Simulation summary

formula  space group  system  method  volume [Å^3/atom]  lab value
Hg2SeTe  P-4m2  -  Stillinger-Weber (force field)  30.8  -
HfSi  Cmmm, no. 65  -  LDA  16.6  HfSi (Pnma): volume 16.97 Å³/atom (diffraction)
Bi3InS3Se3  R3m  +1% biaxial strain in the (001) plane  PET-MAD-S 1.6+D3(BJ) (machine-learned potential)  26.6  -
NiCu5  C2/m, no. 12  -1.5% (001) biaxial strain  GGA-PBEsol  10.9  -
TaNbN2  Amm2  +1% uniaxial strain along [100]  GGA-PBE  10.8  -
TiTaGe4  F222, no. 22  -0.5% (100) biaxial strain  GGA-PBE  16.2  -
ordered ScGa0.5Al0.5O3  P-6m2, no. 187  -3% (0001) biaxial strain  SevenNet-l3i5 (machine-learned potential)  10.6  -
ordered Cd0.5Zn0.5S0.5Se0.5  Pmm2, no. 25  -0.8% [001] uniaxial strain  Stillinger-Weber (force field)  23.7  -
ordered AuGa0.5Al0.5S2  I-4, no. 82  at a pressure of 6 GPa  GGA-PBE  20.0  -
ZrGeSi2O8  P3, no. 143  at a pressure of 8 GPa  rigid-ion Morse (force field)  16.9  -
Mg3CdO4  Pm-3m  -2% biaxial strain in the (001) plane  GGA-PBEsol  10.4  -
MgSnN2  P3m1, no. 156  -1% (0001) biaxial strain  WC  14.3  -